Computed values

According to HSEsol+SOC, Si2CGe (P3m1) (+2.4% biaxial strain in the (0001) plane, other dimensions held) has a density of states within about 0.2 eV of the Fermi level of 0.113 states/eV per atom.
According to DFT-PBEsol, C15 Laves phase TaV₂ (-2% axial strain in the [110] direction) has a density of states within about 0.2 eV of the Fermi level of 1.427 states/eV per atom, an energy relative to the unstrained cell of 1.453 meV/atom and a uniaxial stress, positive in tension of -2.113 GPa.
At the optB86b-vdW level, monoclinic Bi₂Te₅ (C2/m, #12) shows a density of states within about 0.2 eV of the Fermi level of 0.151 states/eV per atom.
At the DFT-PBEsol level, tetragonal YAu₅As (P4/mmm, #123) (constrained to the YPt₅As lattice) shows a density of states within about 0.2 eV of the Fermi level of 0.409 states/eV per atom.
According to hybrid DFT (HSE06), tetragonal BaSc₂La (P4/mmm, #123) (remark: doubtful) has a density of states within about 0.2 eV of the Fermi level of 1.242 states/eV per atom and a mean Fermi velocity of 2.792 10⁵ m/s.
According to rev-vdW-DF2, tetragonal ScPd₄AlGa₂ (P4/mmm, #123) has a density of states within about 0.2 eV of the Fermi level of 0.438 states/eV per atom.
At the DFT (r2SCAN) level, tetragonal TaIrGa₅ (P4/mmm, #123) (constrained to the ZrIrGa₅ lattice) shows a density of states within about 0.2 eV of the Fermi level of 0.385 states/eV per atom.
According to optB88-vdW, tetragonal LaCo₂Sn₂B (P4/mmm, #123) (constrained to the LaCo₂Ga₂B lattice) has a density of states within about 0.2 eV of the Fermi level of 0.798 states/eV per atom, a spin polarisation near the Fermi level of -49.12 % and a largest spin moment on one atom of 0.416 μB.
In experiments on unstrained Ti3Cu4 (I4/mmm), the ordered moment is 0.17 μB (single crystal, for Ti, 5 K, single-crystal neutron diffraction). According to r2SCAN+D3(BJ)-ATM, tetragonal Ti₃Cu₄ (I4/mmm, #139) (biaxial ε∥ = +2%, (001) plane) has a density of states within about 0.2 eV of the Fermi level of 0.400 states/eV per atom, a spin polarisation near the Fermi level of -7.14 % and a largest spin moment on one atom of 0.367 μB.
At the rSCAN level, trigonal Ta₄NbCN₄ (P3m1, #156) shows a density of states within about 0.2 eV of the Fermi level of 0.271 states/eV per atom.
According to SG4, tetragonal ScZr₂MgN (P4/mmm, #123) has a density of states within about 0.2 eV of the Fermi level of 0.471 states/eV per atom, a shear modulus (Hill average) of 82.93 GPa, a Young's modulus (Hill average) of 202.9 GPa, an elastic constant C11 of 257.0 GPa, an elastic constant C12 of 73.48 GPa and an elastic constant C13 of 60.68 GPa.
According to hybrid DFT (HSE06), SrPdZn2In (Imm2) has a density of states within about 0.2 eV of the Fermi level of 0.477 states/eV per atom.